DFT-LDA gives CeSn3 [Pm-3m] a net spin moment of 0.00 μB per atom.

rev-vdW-DF2 predicts that Magnéli phase V₄O₇ has a net spin moment of 0.55 μB per atom.

PBE+U gives Ni3V2O8 [Cmce] a net spin moment of 0.15 μB per atom.

optB88-vdW predicts that NaCeP2Se6 [P21/c] has a net spin moment of 0.10 μB per atom.

r2SCAN meta-GGA predicts that cubic Co₃O₄ (remark: in its own antiferromagnetic order) has a net spin moment of 0.00 μB per atom.

r²SCAN+D3 gives CuAl₂O₄ spinel (remark: in its own antiferromagnetic order) a net spin moment of 0.00 μB per atom.

PBE+U gives LuFe2O4 [R-3m] (remark: in its own antiferromagnetic order) a net spin moment of 0.00 μB per atom. Measurements on LuFe2O4 (R-3m) find a saturation moment per atom of 0.4143 μB (charge-ordered layered rhombohedral-derived, magnetisation).

HSE06 hybrid DFT predicts that cubic pyrochlore Cd₂Re₂O₇ has a net spin moment of 0.36 μB per atom.

LAK gives antiperovskite MgNi₃C a net spin moment of 0.07 μB per atom.

DFT (PBEsol) gives hexagonal Fe₂(SeO₃)₃ [#176] (remark: in its own antiferromagnetic order) a net spin moment of 0.00 μB per atom.

r²SCAN+D3 gives cubic EuOs₄Sb₁₂ (europium osmium antimonide) [#204] a net spin moment of 0.34 μB per atom. Experimentally, it has a saturation moment per atom of 0.353 μB (filled skutterudite, single crystal, printed per Eu).

optB88-vdW gives cubic Gd-Pt compound GdPt₂ [#227] (remark: in its own antiferromagnetic order) a net spin moment of 0.00 μB per atom. Experiment gives it a net moment of 2.33 μB/atom (roughly, by magnetic measurements).

SCAN gives spinel LiTi₂O₄ [#227] a net spin moment of 0.09 μB per atom.

DFT (PBEsol) predicts that orthorhombic PbFeO(BO₃) [#62] (remark: in its own antiferromagnetic order) has a net spin moment of 0.00 μB per atom.

revPBE predicts that spinel CdCr₂O₄ [#227] (remark: in its own antiferromagnetic order) has a net spin moment of 0.00 μB per atom.

HSE06 hybrid DFT gives cubic Nb₃Sn a net spin moment of 0.18 μB per atom.